DFT results

Calculations on GeSi3O8 in C2 (-2.4% uniaxial deformation along [100]) with PET-OMat-S+D3(BJ) (machine-learned potential) yield a volume of 13.7 Å³ per atom.
Calculations on L10 NiFe (biaxial ε∥ = +1%, (001) plane) with EAM (force field) yield a volume of 11.4 Å³ per atom. As measured, unstrained NiFe (P4/mmm) has a volume of 11.49 Å³/atom (diffraction).
With DFT-PBEsol, we obtain for Ti2Ru4RhAl3 in P4mm (biaxial ε∥ = -2.25%, (110) plane) a volume of 13.2 Å³ per atom.
With EAM (force field), we obtain for PdFe2 in P-3m1 a volume of 12.9 Å³ per atom.
With DFT-PBEsol, we obtain for Sr2ZrSnO6 in P4/mmm a volume of 13.7 Å³ per atom.
With SevenNet-0 (machine-learned potential), we obtain for arsenopyrite-type CoSb2 (+1.2% uniaxial deformation along [100]) a volume of 20.5 Å³ per atom.
With DFT-PBEsol, we obtain for HfZrTiN3 in Imm2 (+0.75% uniaxial strain along [100]) a volume of 10.9 Å³ per atom.
With DFT (LDA), we obtain for wurtzite BeTe in P63mc a volume of 21.4 Å³ per atom.